Calculated properties

Formula	Space group	System	Functional	Remark	Result	experiment
ordered Ca0.5Sr0.5HfO3	Amm2, No. 38	-	SevenNet-l3i5 (machine-learned potential)	without LO-TO splitting	highest zone-center phonon frequency 757 cm-1	-
B4N3P	P-6m2	-	GFN1-xTB (tight binding)	doubtful: it relaxed to a cell whose proportions differ from the given one's by over 8%	volume 10.5 Å³/atom	-
YAlO3	Pm-3m	on the lattice of LaAlO3	PBE+rVV10L	-	computed smallest direct gap 3.313 eV	-
Bi2Te2S	R-3m, No. 166	+1.6% (0001) biaxial strain	PBE+D3(BJ)	-	volume 30.8 Å³/atom	unstrained Bi2Te2S (R-3m): volume 32.29 Å³/atom (diffraction)
Ba2Sb (barium antimonide)	Pnma, No. 62	-	PET-OMAD-S (machine-learned potential)	without LO-TO splitting	highest zone-center phonon frequency 112 cm-1	-
ReSSe	-	freestanding sheet	MACE-MPA-0 (machine-learned potential)	-	mean in-plane Young's modulus of the sheet 33.85 N/m	-
Al2PSb	R3m	-1.5% biaxial strain in the (10-10) plane	DFT-HSE06	-	computed smallest direct gap 1.038 eV	-
SiAsCl	Ima2, No. 46	at a pressure of 1.5 GPa	PBE+D3(BJ)	-	longest distance from Cl to its first shell of neighbours 2.346 Å; change in volume -9.704 %	-
ordered W0.75Mo0.25Te2	Pm, No. 6	at a pressure of 2 GPa	rSCAN	-	density of states within about 0.4 eV of the Fermi level 0.275 states/eV per atom	-
ordered W0.5Mo0.5SeTe	P21/m, No. 11	+2.25% axial strain along [100] at fixed cross-section	PBE+D3(BJ)	-	density of states within about 0.4 eV of the Fermi level 0.339 states/eV per atom; energy relative to the unstrained cell 5.942 meV/atom; uniaxial stress, positive in tension 3.762 GPa	-
W2V2SeTe7	Pm	-	rev-vdW-DF2	-	formation energy -0.24 eV/atom	-
intermetallic NiFe	R-3m, No. 166	+0.8% (0001) biaxial strain	DFT-PBE	-	density of states within about 0.2 eV of the Fermi level 0.946 states/eV per atom; mean Fermi velocity 3.345 10⁵ m/s; spin polarisation near the Fermi level -64.82 %; largest spin moment on one atom 2.587 μB; mean in-plane stress, positive in tension 2.752 GPa	unstrained Fe0.5Ni0.5 (alloy, Fm-3m): ordered moment 2.6 μB (for Fe, neutron diffraction and magnetometry)
ZrSi5N8	R-3m, No. 166	-	DFT-PBEsol	-	mean electron effective mass 0.48 m_e	-
ordered AlP0.6As0.4	I-4m2, No. 119	-	LAK	-	hole mass (harmonic mean over directions) 0.375 m_e	-
ferroelectric LiTaO3	R3c	+1.2% biaxial strain in the (11-20) plane	PET-OMAD-S+D3(BJ) (machine-learned potential)	-	energy relative to the unstrained cell 2.728 meV/atom; mean in-plane stress, positive in tension 3.479 GPa	-
α-Ti	-	-	DFT-r2SCAN	-	bulk modulus 120 GPa	bulk modulus 108 GPa (polycrystal, 293 K)